{"compound": "Al4PAs3", "space_group": "Amm2", "method": "GFN1-xTB (tight binding)", "Voigt–Reuss–Hill shear modulus [GPa]": 30.39, "E_VRH [GPa]": 79.41, "VRH Poisson's ratio": 0.307, "Vickers hardness HV from an empirical formula [GPa]": 4.589, "longitudinal sound velocity vl (polycrystalline) [km/s]": 5.576, "vt (polycrystal) [km/s]": 2.945}
{"compound": "La2Cu2Au3", "space_group": "C2/m", "system": "at 3 GPa", "method": "r2SCAN meta-GGA", "volume [A^3/atom]": 20.3}
{"compound": "Sc4Ni6SiGe", "space_group": "P-3m1", "system": "+1.6% uniaxial strain along [11-20]", "method": "r2SCAN meta-GGA", "average transverse strain [%]": -0.347}
{"compound": "monoclinic In₂Al₆As₆BiSb", "space_group": "Cm", "system": "[100], [010] shear strain component = +4.5%", "method": "HSE06 hybrid DFT", "calculated band gap [eV]": 0.71}
{"compound": "triclinic Mg₃Zn₃S₅Se", "space_group": "P1", "system": "-2.4% axial strain in the [100] direction", "method": "DFT (PBEsol)", "electron band mass [m_0]": 0.20}
{"compound": "monoclinic Y₄ZnPdAu₂Al₈", "space_group": "Cm", "system": "+1.5% axial strain in the [001] direction", "method": "r2SCAN meta-GGA", "volume [A^3/atom]": 19.2}
{"compound": "Cr3Co", "space_group": "Pm-3n", "system": "+0.8% uniaxial strain along [001]", "method": "DFT-LDA", "remark": "doubtful", "volume [A^3/atom]": 10.6}
{"compound": "hexagonal MnCN₂", "space_group": "P6₃/mmc", "method": "HSE06 hybrid DFT", "remark": "not the ground state", "bulk elastic modulus [GPa]": 102}
{"compound": "cubic InTe", "space_group": "Fm3̄m", "method": "MACE-MPA-0 (machine-learned potential)", "volume [A^3/atom]": 31.2, "experiment": "volume 29.22 Å³/atom (diffraction)"}
{"compound": "Ti6Fe2Co3Ir", "space_group": "I4mm", "method": "DFT (PBEsol)", "a-axis length [Å]": 4.182, "c [Å]": 17.84, "ρ_calc [g/cm^3]": 8.174, "average distance from each atom to its closest neighbor [Å]": 2.549, "min. Ir–1NN distance [Å]": 2.598, "longest Ir bond length in the first coordination shell [Å]": 2.614}
{"compound": "hexagonal CsTaCl₃", "space_group": "P6₃/mmc", "method": "rSCAN", "remark": "doubtful: it includes the strain energy of another functional's geometry", "ΔEf [eV atom⁻¹]": -1.45}
{"compound": "trigonal Zr₃NbMg₂C₂", "space_group": "P3m1", "system": "P3m1 ordering, 17% unlike pairs", "method": "r2SCAN meta-GGA", "volume [A^3/atom]": 18.3}
{"compound": "beta-BeO", "system": "-1% axial strain in the [100] direction", "method": "HSE06 hybrid DFT", "electron band mass [m_0]": 0.58}
{"compound": "tetragonal ordered Ta₀.₅Nb₀.₅Sn₂", "space_group": "I422", "method": "r²SCAN+SOC", "remark": "doubtful: it includes the strain energy of another functional's geometry", "ΔEf [eV atom⁻¹]": -0.02}
{"compound": "trigonal LaCuSeSO₈", "space_group": "P3m1", "method": "SCAN", "remark": "doubtful: it includes the strain energy of another functional's geometry", "ΔEf [eV atom⁻¹]": -1.68}
{"compound": "tetragonal LaAu₂ZnSn", "space_group": "P4/nmm", "method": "r2SCAN meta-GGA", "remark": "doubtful", "density of states within about 0.2 eV of the Fermi energy [states/eV per atom]": 0.271}
{"compound": "cubic ScRu₂", "space_group": "Fd3̄m", "method": "MACE-MPA-0 (machine-learned potential)", "bulk elastic modulus [GPa]": 201}
{"compound": "delafossite CuGaO2", "space_group": "R-3m", "system": "+1.5% uniaxial strain along [11-20], other dimensions held", "method": "HSE06 hybrid DFT", "electron band mass [m_0]": 0.46}
{"compound": "orthorhombic MnFeCoNi₅", "space_group": "Amm2", "method": "MACE-MPA-0 (machine-learned potential)", "remark": "without LO-TO splitting", "top zone-centre optical mode [cm-1]": 269}
{"compound": "hexagonal Pt₂Si₃", "space_group": "P6₃/mmc", "method": "DFT-LDA", "volume [A^3/atom]": 15.6}
{"compound": "hexagonal Co₃N", "system": "under biaxial strain of -1.6% in the (101̄0) plane", "method": "PBEsol+DMFT", "highest long-lived on-site d-electron moment in the paramagnetic (PM) phase [μB]": 0.490, "maximum short-time (τ = 0) d-shell moment [μB]": 1.546, "quasiparticle mass enhancement": 1.993}
{"compound": "tetragonal BaSrCa₂Sb₂O", "space_group": "I4mm", "method": "DSH", "calculated band gap [eV]": 1.34}
{"compound": "cubic TiVFeCo", "space_group": "F4̄3m", "system": "under biaxial strain of -0.8% in the (001) plane", "method": "r2SCAN meta-GGA", "volume [A^3/atom]": 12.5}
{"compound": "Rb2CaMgBi2", "space_group": "P-4m2", "method": "r2SCAN meta-GGA", "remark": "doubtful", "harmonic average of the effective mass of holes over crystal directions [m_0]": 0.751}